Computed values

1. Ca2Ir4ZnSn3 [P-4m2]: GGA-PBEsol bulk modulus B 121 GPa
2. Ta3SiC [Cmcm]: r²SCAN bulk modulus B 255 GPa
3. Bi3AlO [Pm-3m]: LDA bulk modulus B 71 GPa
4. LiMgPtSb [F-43m]: r²SCAN bulk modulus B 94 GPa
5. Zr3MnPd4 [P4/mmm]: MACE-MPA-0 (machine-learned potential) bulk modulus B 102 GPa
6. Y3Ni4Ge4 [Immm]: GGA-PBEsol bulk modulus B 127 GPa
7. BiSF [P4/nmm], using the YSF cell parameters: GGA-PBEsol bulk modulus B 164 GPa
8. Ba3Au2P4 [C2/m]: PET-OMat-S (machine-learned potential) bulk modulus B 56 GPa
9. RbNbO3 [R3m], using the KNbO3 cell parameters: HSE bulk modulus B 136 GPa
10. SrLiBi [P-6m2]: GGA-PBEsol bulk modulus B 30 GPa
11. baddeleyite TiO2: HSE bulk modulus B 175 GPa; vs experiment: bulk modulus 290 GPa (powder, high-pressure X-ray diffraction)
12. CdScPS [R3m], using the CdInPS cell parameters: r²SCAN bulk modulus B 64 GPa